First-principles data

Task: estimate the PBE result for the magnesium cadmium sulfide MgCdS2 in R-3m ([11-20] axis strained uniaxially by -1.6%).
Answer: lowest zone-center optical phonon frequency (negative if imaginary) 105.8 cm-1, orientationally averaged electronic relative permittivity ε_r,∞ 6.878 and directionally averaged long-wavelength refractive index 2.623

Q: What does PBE give for In4As3P in P-43m (under biaxial strain of +1.6% in the (001) plane) (remark: doubtful: differences from other cells or methods may come from unequal k-meshes, smearings or other settings)?
A: The lowest zone-center optical phonon frequency (negative if imaginary) is 51.76 cm-1.

Task: estimate the PBEsol result for wurtzite BeTe in P63mc (-2.25% biaxial strain in the (0001) plane, other dimensions held).
Answer: lowest zone-center optical phonon frequency (negative if imaginary) 64.78 cm-1 and orientationally averaged electronic relative permittivity ε_r,∞ 7.611
Experimentally, unstrained BeTe (zinc blende, F-43m) has an electronic permittivity of 7 (298 K, infrared reflection).

Task: estimate the PBEsol result for NiAs-type NiBi ([0001] axis strained uniaxially by -2%).
Answer: lowest zone-center optical phonon frequency (negative if imaginary) 96.43 cm-1

Q: What does SevenNet-0 (machine-learned potential) give for Zn3S2Te in I-4m2 (under biaxial strain of -4.5% in the (001) plane)?
A: The lowest zone-center optical phonon frequency (negative if imaginary) is 45.13 cm-1.

Q: What does PBE+D3(BJ) give for LiH in Fm-3m (+3% uniaxial strain along [110], other dimensions held)?
A: The lowest zone-center optical phonon frequency (negative if imaginary) is 621.7 cm-1.

Task: estimate the PET-OMAD-S (machine-learned potential) result for HfZrTiN3 in P3m1.
Answer: lowest zone-center optical phonon frequency (negative if imaginary) 126.3 cm-1

Q: What does PET-OMat-S+D3(BJ) (machine-learned potential) give for the scandium indium nitride ScInN2 in R-3m?
A: The lowest zone-center optical phonon frequency (negative if imaginary) is 143.1 cm-1.

Task: estimate the rev-vdW-DF2 result for the tungsten oxide WO2 in P63/mmc.
Answer: lowest zone-center optical phonon frequency (negative if imaginary) 20.41 cm-1

Q: What does r²SCAN give for the indium gallium aluminum oxide In2GaAlO6 in P-6m2 (under 8 GPa)?
A: The lowest zone-center optical phonon frequency (negative if imaginary) is 93.98 cm-1.

Task: estimate the PBE result for TiSiO4 in F-43m.
Answer: lowest zone-center optical phonon frequency (negative if imaginary) -29.75 cm-1

Task: estimate the LDA result for zinc-blende GaAs in F-43m (+1.5% biaxial strain in the (110) plane, other dimensions held).
Answer: lowest zone-center optical phonon frequency (negative if imaginary) 259.8 cm-1

Task: estimate the PBEsol result for a sheet of Al2SeS (on the lattice of Ga2SeS).
Answer: lowest zone-center optical phonon frequency (negative if imaginary) 69.74 cm-1

Task: estimate the PET-OMAD-S (machine-learned potential) result for B2 AlPd ([110] axis strained uniaxially by +0.8%).
Answer: lowest zone-center optical phonon frequency (negative if imaginary) 230.7 cm-1

Task: estimate the PBE result for the lutetium tantalum oxide LuTaO4 in P-4m2.
Answer: lowest zone-center optical phonon frequency (negative if imaginary) -159.1 cm-1, orientationally averaged electronic relative permittivity ε_r,∞ 5.720, directionally averaged long-wavelength refractive index 2.392 and birefringence (n_e − n_o) -0.295
Experimentally, LuTaO4 (M'-type fergusonite, P2/a, P2/c) has an electronic permittivity of 4.18 (ceramic, 300 K, infrared reflectivity fit).

Task: estimate the SevenNet-l3i5 (machine-learned potential) result for the lutetium scandium aluminum oxide Lu2ScAlO6 in R-3.
Answer: lowest zone-center optical phonon frequency (negative if imaginary) 105.6 cm-1

Q: What does PBE give for Ge5C3 in P-43m (in the Si5C3 lattice)?
A: The lowest zone-center optical phonon frequency (negative if imaginary) is 126.4 cm-1.

Task: estimate the PET-OMat-S (machine-learned potential) result for Hg5S4Se in Cm.
Answer: lowest zone-center optical phonon frequency (negative if imaginary) 25.12 cm-1

Task: estimate the PBE result for Sn2CSi5 in Cm.
Answer: lowest zone-center optical phonon frequency (negative if imaginary) 45.06 cm-1

Q: What does PBE give for MoSiC2 in P63mc (under biaxial strain of -1% in the (0001) plane)?
A: The lowest zone-center optical phonon frequency (negative if imaginary) is 78.65 cm-1.

Q: What does PBEsol give for the tin lead selenide SnPbSe2 in P4/nmm?
A: The lowest zone-center optical phonon frequency (negative if imaginary) is 29.70 cm-1.

Task: estimate the SevenNet-l3i5+D3(BJ) (machine-learned potential) result for ScBiO4 in I-4.
Answer: lowest zone-center optical phonon frequency (negative if imaginary) 89.26 cm-1

Q: What does PBEsol give for AlInGa4As6 in Cm (+3.6% biaxial strain in the (001) plane, other dimensions held)?
A: The lowest zone-center optical phonon frequency (negative if imaginary) is 57.03 cm-1.

Q: What does SevenNet-0 (machine-learned potential) give for a sheet of tin selenide SnSe2 (+2% in-plane biaxial strain)?
A: The lowest zone-center optical phonon frequency (negative if imaginary) is 108.2 cm-1.